Computed values

According to HSE06 hybrid DFT, a (100)-oriented Rh2O3(II)-type Fe2O3 surface (Pbcn) (13.8 Å thin film) has a largest on-site spin moment of 4.189 Bohr magnetons. At the TASK level, FeLa2LiO6 (R-3) (remark: not the ground state) shows a largest on-site spin moment of 2.796 Bohr magnetons. According to r2SCAN meta-GGA, Nb3Fe3SO11 (P1) (dopants on mutually distant sites) (remark: not the ground state) has a largest on-site spin moment of 4.110 Bohr magnetons. According to GAM, N_O (3-fold site) in fergusonite NbGdO4 (substituted fraction x = 1/16) has a largest on-site spin moment of 6.765 Bohr magnetons. According to r²SCAN+rVV10, a (110)-oriented Bi2FeF8 surface (C2/m) (11.5 Å thin film) has a largest on-site spin moment of 3.528 Bohr magnetons. According to mBEEF, AlFe2Mn (I4/mmm) has a largest on-site spin moment of 2.505 Bohr magnetons. According to PBEsol+SOC, MnAg2MgO4 (P2/m) has a largest on-site spin moment of 2.752 Bohr magnetons and a magnitude of the largest atomic orbital magnetic moment of 0.019 Bohr magnetons. At the DFT-LDA level, Co3Ir3WTa (Amm2) shows a largest on-site spin moment of 0.000 Bohr magnetons. According to HSE06 hybrid DFT, a (001)-oriented RuTl2Cl2Br4 surface (C2/m) (11.6 Å thin film) has a largest on-site spin moment of 1.628 Bohr magnetons. At the r²SCAN+rVV10 level, a neutral Co-on-Sn antisite (next to 2 Ag, 1 Au, 3 Co and 3 Sn) in Co2AuAgSn4 (P2/m) (32-atom cell) (remark: doubtful) shows a largest on-site spin moment of 2.144 Bohr magnetons. According to GGA-PBEsol, a (001)-oriented Np2Se5 surface (P4_2/nmc) (15.5 Å thin film) (remark: doubtful: the k-mesh, or the interpolation on it, may be too coarse) has a largest on-site spin moment of 3.343 Bohr magnetons. At the DFT-LDA level, a (110)-oriented VMgO3 surface (Cmcm) (18.6 Å thin film) shows a largest on-site spin moment of 0.959 Bohr magnetons. According to HSEsol, a two-dimensional crystal of ReTl2Br6 (C2/m) (2-layer stack) (remark: not the ground state) has a largest on-site spin moment of 2.206 Bohr magnetons. According to PBEsol+SOC, CoC4N2H4Cl2 (Cmmm) has a largest on-site spin moment of 2.473 Bohr magnetons. At the MS1 level, a two-dimensional crystal of Ni2MnS6 (C2/m) (2-layer stack) shows a largest on-site spin moment of 2.931 Bohr magnetons. At the r²SCAN+rVV10 level, Re_Bi in skippenite (Bi2Se2Te) (substituted fraction x = 1/14) (remark: doubtful) shows a largest on-site spin moment of 1.366 Bohr magnetons. According to HSE06 hybrid DFT, K substituting for Sr in CsSrBi (P4/nmm) (1 in 8) has a largest on-site spin moment of 0.094 Bohr magnetons. At the GGA-PBEsol level, Fe4ZrCaSi4 (P4/mmm) (remark: doubtful) shows a largest on-site spin moment of 0.129 Bohr magnetons. At the HISS level, ScMnAsO (P4/nmm) shows a largest on-site spin moment of 4.312 Bohr magnetons. According to OFR2, CuGdO2 (P6_3/mmc) has a largest on-site spin moment of 6.629 Bohr magnetons. At the HSE06 hybrid DFT level, Hf3Zr2VN6 (P4mm) (remark: not the ground state) shows a largest on-site spin moment of 2.109 Bohr magnetons. According to HSE06 hybrid DFT, wolframite-type WFeO4 has a largest on-site spin moment of 3.562 Bohr magnetons. When it is measured, the ordered moment is 4.75 μB (for Fe, at 30 K, by neutron diffraction, on a powder). At the DFT-LDA level, TiCsTe2 (C2/c) shows a largest on-site spin moment of 1.208 Bohr magnetons. According to GGA-PBEsol, a (110)-oriented AgV2O6 surface (P-1) (9.9 Å thin film) has a largest on-site spin moment of 0.419 Bohr magnetons. According to HSE12s, a film with its surfaces parallel to the (100) planes of VCaO3 (film thickness ~8 Å) has a largest on-site spin moment of 0.898 Bohr magnetons. According to v2-sregTM, a (11-20)-oriented AlNdH6 surface (R-3m) (6.3 Å thin film) has a largest on-site spin moment of 2.775 Bohr magnetons. At the GGA-PBEsol level, a (11-20)-oriented Cu4Ag2Ni surface (R3m) (4.0 Å thin film) shows a largest on-site spin moment of 0.632 Bohr magnetons. At the GGA-PBEsol level, La3Sr3Na3OF17 (P1) shows a largest on-site spin moment of 0.869 Bohr magnetons. At the HSE06 hybrid DFT level, Ba2NdCu2NbO8 (P4/mmm) shows a largest on-site spin moment of 2.922 Bohr magnetons. Experiment gives Ba2NdCu2NbO8 (phase not stated) an ordered moment of 0.74 μB (powder, for Nd, along c, saturation moment, neutron diffraction). According to HISS, a (100)-oriented CrInO3 surface (Pnma) (10.7 Å thin film) (remark: not the ground state) has a largest on-site spin moment of 2.597 Bohr magnetons. According to GGA-PBEsol, P_O (2-fold site) in Ba3As2O8 (R-3m) (substituted fraction x = 1/16) (remark: doubtful: differences from other cells or methods may come from unequal k-meshes, smearings or other settings) has a largest on-site spin moment of 0.334 Bohr magnetons. At the r2SCAN meta-GGA level, MoZnF6 (R-3) shows a largest on-site spin moment of 1.285 Bohr magnetons.